DFT results

Carbon substituting for nitrogen (next to 1 In and 3 Zn) in Zn3In2Ge3N8 (Cmm2) (1 in every 16 substituted) was studied in HSEsol, where its density of states within about 0.4 eV of the Fermi level equals 0.070 states/eV per atom.
Within SG4, niobium substituting for antimony (site 1 of 2) in Sc4Sb3Se (Cmmm) (1 in every 12 substituted) is found to have a density of states within about 0.4 eV of the Fermi level of 0.435 states/eV per atom.
Within r²SCAN, Mg3Si2 (P4/mbm) is found to have a density of states within about 0.4 eV of the Fermi level of 0.265 states/eV per atom.
A neutral selenium vacancy defect (site 5 of 5) in TaSn4Se10 (P-3m1) (simulation box of 45 atoms) was studied in rVV10 (remark: doubtful: the cells may differ in a second way, such as a distortion that only some of them made, so their differences needn't come from the stated change), where its density of states within about 0.4 eV of the Fermi level equals 0.241 states/eV per atom.
A neutral vanadium vacancy defect in VMo (Fd-3m) (simulation box of 32 atoms) was studied in OFR2, where its density of states within about 0.4 eV of the Fermi level equals 0.946 states/eV per atom.
Within HSE06, Mn2Pd3AgAu5 (Cm) is found to have a density of states within about 0.4 eV of the Fermi level of 0.269 states/eV per atom, a spin polarisation near the Fermi level of -14.41 % and a largest spin moment on one atom of 4.500 μB.
Platinum substituting for tantalum in TaS2 (R-3m) (12.5% Pt doping) was studied in optB88-vdW, where its density of states within about 0.4 eV of the Fermi level equals 0.483 states/eV per atom.
Within optPBE-vdW, niobium substituting for magnesium in AlB2-type MgB2 (12.5% Nb doping) is found to have a density of states within about 0.4 eV of the Fermi level of 0.279 states/eV per atom.
Within HISS, RhIr2Te6 (C2/m) is found to have a density of states within about 0.4 eV of the Fermi level of 0.169 states/eV per atom.
L12 Fe3Ge was studied in LDA, where its density of states within about 0.4 eV of the Fermi level equals 1.114 states/eV per atom, its spin polarisation near the Fermi level equals -50.62 % and its largest spin moment on one atom equals 2.007 μB. Measurements on it find an ordered moment of 2.2 μB (for Fe, magnetization and Mossbauer spectroscopy).
Within r2SCAN+D3(BJ), indium substituting for tantalum (7-fold site) in Ta3B4 (Immm) (6.67% In doping) is found to have a density of states within about 0.4 eV of the Fermi level of 0.232 states/eV per atom.
Ti substituting for Sc in Sc4Zr (C2/m) (1 in 24) was studied in r²SCAN, where its density of states within about 0.4 eV of the Fermi level equals 1.458 states/eV per atom.
A neutral zinc antisite on the silver site in Sc4AgCu2Zn (R-3m) (simulation box of 32 atoms) was studied in r²SCAN, where its density of states within about 0.4 eV of the Fermi level equals 0.745 states/eV per atom.
Fe2Pt3Ni3 (I4_122) was studied in PBEsol, where its density of states within about 0.4 eV of the Fermi level equals 0.948 states/eV per atom, its spin polarisation near the Fermi level equals -52.79 % and its largest spin moment on one atom equals 3.088 μB.
The neutral nitrogen interstitial in Ta8W (I4/mmm) (simulation box of 27 atoms) was studied in optB88-vdW, where its density of states within about 0.4 eV of the Fermi level equals 1.032 states/eV per atom.
MgFeIr2 (Fm-3m) was studied in PBEsol, where its density of states within about 0.4 eV of the Fermi level equals 0.570 states/eV per atom, its spin polarisation near the Fermi level equals 50.82 % and its largest spin moment on one atom equals 3.148 μB.
Within PBEsol, a neutral Al vacancy (site 1 of 6) in Ir3RhAl6 (P3m1) (30-atom cell) is found to have a density of states within about 0.4 eV of the Fermi level of 0.443 states/eV per atom.
Within HSE06, rhodium substituting for tungsten in WAl12 (Im-3) (1 in every 4 substituted) (remark: doubtful) is found to have a density of states within about 0.4 eV of the Fermi level of 0.240 states/eV per atom.
YAgAl (P31m) was studied in PBEsol, where its density of states within about 0.4 eV of the Fermi level equals 0.590 states/eV per atom.
Within r²SCAN, Fe5Co3Pt8 (Pm) is found to have a density of states within about 0.4 eV of the Fermi level of 0.545 states/eV per atom, a spin polarisation near the Fermi level of -46.63 % and a largest spin moment on one atom of 3.380 μB.
Within GFN1-xTB (tight binding), Si7C3Ge4 (Cm) is found to have a density of states within about 0.4 eV of the Fermi level of 0.054 states/eV per atom.
Within HSE06, beryllium substituting for tin in L12 Pt3Sn (1 in every 8 substituted) is found to have a density of states within about 0.4 eV of the Fermi level of 0.321 states/eV per atom.
Silicon substituting for indium (site 2 of 2) in Ti12AgIn3 (P4/mmm) (1 in every 6 substituted) was studied in r²SCAN, where its density of states within about 0.4 eV of the Fermi level equals 1.221 states/eV per atom.
CuRu5Pt2Zn2 (C2) was studied in r²SCAN, where its density of states within about 0.4 eV of the Fermi level equals 1.034 states/eV per atom.